formula; symmetry; system; experimental value; theory; theoretical E_gap [eV]
marcasite iron ditelluride; -; 4.5 GPa; FeTe2 (Pnnm) at ambient pressure: band gap 0.35 eV (electrical transport); DFT-LDA; 0.00
CdSnS3; Pnma; -; -; mBJ; 0.63
SrZn2Y; Fm-3m; -; -; DFT (r2SCAN); 0.00
VRuNi2; P4/mmm; -; -; HISS; 0.00